Calculated properties

[r2SCAN meta-GGA] ScNi₂LiO₄ (Cmmm, No. 65): largest atom-resolved magnetic moment = 1.57 μB, magnetic polarization J = 0.00 T, FM stabilisation energy against the most favourable competing order = -185 meV per magnetic atom
[r2SCAN meta-GGA] EuCaSi₂O₆ (Fm-3m, No. 225): largest atom-resolved magnetic moment = 6.74 μB, magnetic polarization J = 0.85 T, magnitude of the spin polarisation of the Fermi-level density of states = 91 %, FM stabilisation energy against the most favourable competing order = 4 meV per magnetic atom
[DFT (PBE)] Lu2TiO5 (P21/m): formation energy per atom = -3.37 eV per atom
[DFT (PBE)] AgUP (P6₃/mmc, No. 194): total magnetic moment per atom = 0.96 μB/atom
[r2SCAN meta-GGA] SnAu₃Ag (P2₁/m, No. 11), without spin polarization: formation energy per atom = -0.04 eV per atom
[HSE06 hybrid DFT] CsYCoSe3 (Cmcm): theoretical direct band gap = 2.37 eV
[r2SCAN meta-GGA] CoSc₂ (I4/mcm, No. 140): atomic volume = 18.7 Å^3/atom [observed: volume = 19.04 Å³/atom (diffraction)]
[r2SCAN meta-GGA] CeSrN₂ (R3m, No. 160): theoretical density = 6.11 g cm⁻³, formation energy ΔEcp relative to the most competing phases = 75 meV/atom, E_coh = 5.16 eV per atom, total DOS at the Fermi energy = 0.29 per eV per atom